ZnTe (zinc telluride) (F-43m, cubic) ((110) biaxial strain, ε = -0.5%) was studied in MACE-MPA-0 (machine-learned potential), where its V/N equals 29.7 Å³ per atom. Measurements on unstrained ZnTe (F-43m) find a volume of 28.08 Å³/atom (diffraction). hexagonal lithium phosphide ((11-20) biaxial strain, ε = +0.5%) was studied in DFT-PBE, where its V/N equals 14.8 Å³ per atom. As measured, unstrained Li3P (P63/mmc) has a volume of 14.63 Å³/atom (167 K, diffraction). Within DFT-PBEsol, LaYRu6B4 (P6/mmm, hexagonal) is found to have a density of states within about 0.4 eV of the Fermi energy of 0.728 states/eV per atom and an enthalpy of mixing ΔH_mix from the P6/mmm end members YRu3B2 and LaRu3B2 of 10.61 meV/atom. Within SCAN, alpha-beryllium oxide (P = 5 GPa) is found to have a V/N of 6.7 Å³ per atom. Experiment gives BeO (P63mc) at ambient pressure a volume of 6.90 Å³/atom (diffraction). Within DFT-PBEsol, TaTiRh6 (Fm-3m, cubic) is found to have a polycrystalline P-wave velocity of 6.256 km/s, a speed of sound (shear waves, polycrystal) of 3.576 km/s and a Debye temperature (elastic) of 491.1 K. Within DFT-PBE, BaSi (barium monosilicide) (Cmcm, orthorhombic) is found to have an enthalpy of formation of -0.45 eV per atom. In experiments on it, the formation enthalpy is -100.2 kJ/mol (powder, Knudsen effusion vapour pressures). TaW2 (I4/mmm) was studied in SCAN, where its density of states within about 0.2 eV of the Fermi energy equals 0.366 states/eV per atom and its mean magnitude of the group velocity on the Fermi surface equals 8.587 10⁵ m/s. Within DFT (LDA), ZnO (zinc oxide) (F-43m, cubic) is found to have a V/N of 11.5 Å³ per atom. Experimentally, ZnO (P63mc) has a volume of 11.90 Å³/atom (298 K, diffraction). MoSi2-type Ti2Pd was studied in DFT-r2SCAN, where its in-plane ρλ product equals 10.25 10⁻¹⁶ Ω m² and its c-axis resistivity–mean free path product equals 14.30 10⁻¹⁶ Ω m². Within DFT-PBEsol, Y2C (diyttrium carbide) (R-3m, rhombohedral) (-1.5% [0001] uniaxial strain) is found to have a V/N of 22.1 Å³ per atom. In the lab, unstrained Y2C (R-3m) shows a volume of 22.71 Å³/atom (diffraction). MgO (Fm-3m) was studied in PBEsol+D3, where its electron effective mass m* equals 0.35 m_e. Within DFT-PBEsol, SrSn (Cmcm) is found to have a V/N of 33.7 Å³ per atom. When it is measured, the volume is 33.92 Å³/atom (diffraction).